DFT results

HSE06 run on Rb2KHTe (P4/mmm) finished: calculated Eg^dir = 3.55 eV, calculated band gap including spin-orbit coupling = 3.05 eV, calculated smallest direct gap including spin–orbit coupling (SOC) = 3.34 eV
HSE06 run on TlNpF5 (#71) finished: calculated Eg^dir = 4.02 eV
HSE06 run on CoFeRh4S8 (#216) finished: calculated Eg^dir = 1.57 eV
HSE06 run on YBiS3 (#11) finished: calculated Eg^dir = 2.57 eV, calculated band gap including spin-orbit coupling = 1.83 eV, calculated smallest direct gap including spin–orbit coupling (SOC) = 2.18 eV
HSE06 run on ordered PbSe0.5S0.5 (#166) finished: calculated Eg^dir = 0.76 eV, calculated band gap including spin-orbit coupling = 0.22 eV, calculated smallest direct gap including spin–orbit coupling (SOC) = 0.22 eV [expt.: PbSe0.5S0.5 (alloy, Fm-3m): band gap = 0.33 eV (300 K)]
r2SCAN run on K3LiSiO4 (#14) finished: calculated Eg^dir = 4.56 eV
HSE06 run on Cs3KIn2Cl6 (#12) finished: calculated Eg^dir = 3.87 eV, calculated band gap including spin-orbit coupling = 3.83 eV
r2SCAN run on Sr7NbSi2N9 (#11) finished: calculated Eg^dir = 2.02 eV
HSE06 run on MgAl2Se2S2 (#166) finished: calculated Eg^dir = 3.29 eV, calculated band gap including spin-orbit coupling = 3.25 eV
HSE06 run on LuMg2Cr3S8 (#166) finished: calculated Eg^dir = 2.78 eV
GW (G0W0 from r2SCAN) run on Ca3Al2O6 (#139) finished: calculated Eg^dir = 5.50 eV, Z factor at the valence band edge = 0.79, quasiparticle weight at the conduction band minimum = 0.84
HSE06 run on Ac2NiO4 (#139) finished: calculated Eg^dir = 3.45 eV, calculated band gap including spin-orbit coupling = 3.03 eV
HSE06 run on KLaPuCl6 (#163) finished: calculated Eg^dir = 1.61 eV
HSE06 run on ordered Na0.8Li0.2At (#166) finished: calculated Eg^dir = 3.43 eV, calculated band gap including spin-orbit coupling = 2.43 eV, calculated smallest direct gap including spin–orbit coupling (SOC) = 2.43 eV
r2SCAN+U run on MnGa2TeO8 (Cmmm) finished: calculated Eg^dir = 1.76 eV, calculated band gap including spin-orbit coupling = 1.70 eV
GW (G0W0 from r2SCAN) run on c-Zr3N4 finished: calculated Eg^dir = 1.47 eV, Z factor at the valence band edge = 0.77, quasiparticle weight at the conduction band minimum = 0.80, calculated band gap including spin-orbit coupling = 1.45 eV, calculated smallest direct gap including spin–orbit coupling (SOC) = 1.45 eV [expt.: band gap = 1.6 eV (cubic (c-Zr3N4)), band gap = 1.6 eV (cubic Th3P4 type, direct; spectroscopy combined with theory, soft X-ray spectroscopy)]
HSE06 run on BaHoAgSe2S (#63) (remark: 4f levels left out) finished: calculated Eg^dir = 2.57 eV
r2SCAN run on KBeF3 (P212121) finished: calculated Eg^dir = 8.05 eV
HSE06 run on MgCo2V2O8 (#12) finished: calculated Eg^dir = 3.73 eV
r2SCAN+rVV10 run on C12H28Cl2CuN4O2 (#2) finished: calculated Eg^dir = 1.31 eV
HSE06 run on SrCa2SnSe4 (#10) finished: calculated Eg^dir = 2.40 eV, calculated band gap including spin-orbit coupling = 2.27 eV, calculated smallest direct gap including spin–orbit coupling (SOC) = 2.35 eV
r2SCAN+rVV10 run on Ba2CdPaS5 (#36) finished: calculated Eg^dir = 0.46 eV, calculated band gap including spin-orbit coupling = 0.30 eV
HSE06 run on RbC4N5 (#14) finished: calculated Eg^dir = 4.99 eV, calculated band gap including spin-orbit coupling = 4.99 eV
HSE06 run on CsIBr2 (R-3m) finished: calculated Eg^dir = 3.47 eV, calculated band gap including spin-orbit coupling = 2.88 eV, calculated smallest direct gap including spin–orbit coupling (SOC) = 3.21 eV
HSE06 run on RbK2Np3S8 (#8) finished: calculated Eg^dir = 1.44 eV
HSE06 run on Rb3HgMn2Br9 (#164) finished: calculated Eg^dir = 1.95 eV, calculated band gap including spin-orbit coupling = 1.85 eV
HSE06 run on CsKLiBr3 (Cmcm) finished: calculated Eg^dir = 5.64 eV, calculated band gap including spin-orbit coupling = 5.50 eV, calculated smallest direct gap including spin–orbit coupling (SOC) = 5.50 eV
r2SCAN run on YbPdF4 (#140) finished: calculated Eg^dir = 0.08 eV, calculated band gap including spin-orbit coupling = 0.08 eV
GW (G0W0 from HSE06) run on Ag2ZnSnTe3S (#8) finished: calculated Eg^dir = 0.74 eV, Z factor at the valence band edge = 0.75, quasiparticle weight at the conduction band minimum = 0.77
HSE06 run on BaMgCdCl6 (P-31c) finished: calculated Eg^dir = 5.85 eV, calculated band gap including spin-orbit coupling = 5.82 eV
HSE06 run on C15H10N2S (#2) finished: calculated Eg^dir = 3.52 eV, calculated band gap including spin-orbit coupling = 3.39 eV
HSE06 run on Cs3ScPu2Te6 (#12) finished: calculated Eg^dir = 1.79 eV